DFT results

[GGA-PBEsol] LaRu2BiO6 (space group R32): formation energy per atom = -1.63 eV per atom
[PET-OMAD-S (machine-learned potential)] ZnHfSb2 (zinc hafnium antimonide) (space group R3m, #160): formation energy per atom = 0.16 eV per atom
[r²SCAN] TaWMoS6 (tantalum tungsten molybdenum sulfide) (space group P3m1, #156) (remark: doubtful: it includes the strain energy of another functional's geometry): formation energy per atom = -1.03 eV per atom
[GGA-PBEsol] Ni2PtGeSi2 (space group Pm, #6): formation energy per atom = -0.46 eV per atom
[r2SCAN+D3(BJ)] ReSTe (space group P-6m2, #187): formation energy per atom = -0.06 eV per atom
[RPBE] CaMgB8 (calcium magnesium boride) (space group Pmn21, #31) (remark: doubtful: it includes the strain energy of another functional's geometry): formation energy per atom = -0.20 eV per atom
[rev-vdW-DF2] CuReS2Se2 (space group P3m1): formation energy per atom = -0.04 eV per atom
[PET-OMAD-S (machine-learned potential)] GeInSbSe4 (space group I-4m2): formation energy per atom = -0.24 eV per atom
[GGA-PBE] YIn2Al2N5 (yttrium indium aluminum nitride) (space group Cm, #8): formation energy per atom = -0.72 eV per atom
[rVV10] AlB5N4As2 (space group P3m1, #156): formation energy per atom = 0.10 eV per atom
[DFT-LDA] Ge3Si3C (space group Cm, #8) (remark: doubtful: it includes the strain energy of another functional's geometry): formation energy per atom = 0.24 eV per atom
[PBEsol+D3(BJ)-ATM] TiReS4 (titanium rhenium sulfide) (space group P-6m2, #187): formation energy per atom = -0.92 eV per atom
[GGA-PBEsol] SnCO4 (space group Cc): formation energy per atom = -1.26 eV per atom
[r²SCAN] TeMoSe6 (space group Pmm2, #25) (remark: doubtful: it includes the strain energy of another functional's geometry): formation energy per atom = 0.20 eV per atom
[r²SCAN] Th5Sb3 (thorium antimonide) (space group P63/mcm, #193): formation energy per atom = -0.79 eV per atom
[AM05] Ti2PdNiSi4 (titanium palladium nickel silicide) (space group Pm, #6) (remark: doubtful: it includes the strain energy of another functional's geometry): formation energy per atom = -0.54 eV per atom
[GGA-PBEsol] PbB2CGe (space group Ima2, #46): formation energy per atom = 0.65 eV per atom
[PET-OMat-S (machine-learned potential)] Zr2RuN3 (zirconium ruthenium nitride) (space group P-3m1, #164): formation energy per atom = -1.10 eV per atom
[DFT-LDA] ordered In0.6Al0.4As0.4Sb0.6 (space group Imm2, #44): formation energy per atom = -0.17 eV per atom
[GGA-PBE] ordered KTa0.5Nb0.5S3 (space group Pmm2, #25): formation energy per atom = -0.99 eV per atom
[PET-OMat-S (machine-learned potential)] Y3NaS3TeSe (space group P-6, #174): formation energy per atom = -1.40 eV per atom
[SevenNet-l3i5 (machine-learned potential)] ordered Sn0.125Si0.875C (space group P3m1, #156): formation energy per atom = -0.06 eV per atom
[optB88-vdW] Zn3P2 (zinc phosphide) (space group Pn-3m, #224) (remark: doubtful: it includes the strain energy of another functional's geometry): formation energy per atom = 0.00 eV per atom [expt.: Zn3P2 (P42/nmc): formation enthalpy -160 kJ/mol (298 K, thermochemical tables)]
[DFT-LDA] TiAsCl (space group P3m1): formation energy per atom = -1.06 eV per atom
[GGA-PBE] tetragonal SrZrO3 (space group I4/mcm): formation energy per atom = -3.28 eV per atom [expt.: SrZrO3 (Pnma): formation enthalpy -1767.3 kJ/mol (298 K)]
[MACE-MPA-0 (machine-learned potential)] ordered NbW0.5Mo0.5Te4 (space group Pmm2, #25) (remark: doubtful: it includes the strain energy of another functional's geometry): formation energy per atom = -0.32 eV per atom
[GGA-PBE] WS3 (tungsten sulfide) (space group P-421m, #113) (remark: doubtful: it includes the strain energy of another functional's geometry): formation energy per atom = -0.01 eV per atom
[GGA-PBE] Al3P2As (space group Imm2, #44): formation energy per atom = -0.61 eV per atom
[GGA-PBE] SmCr4Fe2Ga6 intermetallic (space group Immm, #71): formation energy per atom = -0.11 eV per atom
[r2SCAN+D3(BJ)] patronite VS4 (space group C2/c): formation energy per atom = -0.71 eV per atom
[PBE+D3(BJ)] AuLuH2F2 (space group R3m, #160): formation energy per atom = -1.50 eV per atom
[DFT-LDA] orthorhombic TaLaO4 (remark: doubtful: it includes the strain energy of another functional's geometry): formation energy per atom = -3.57 eV per atom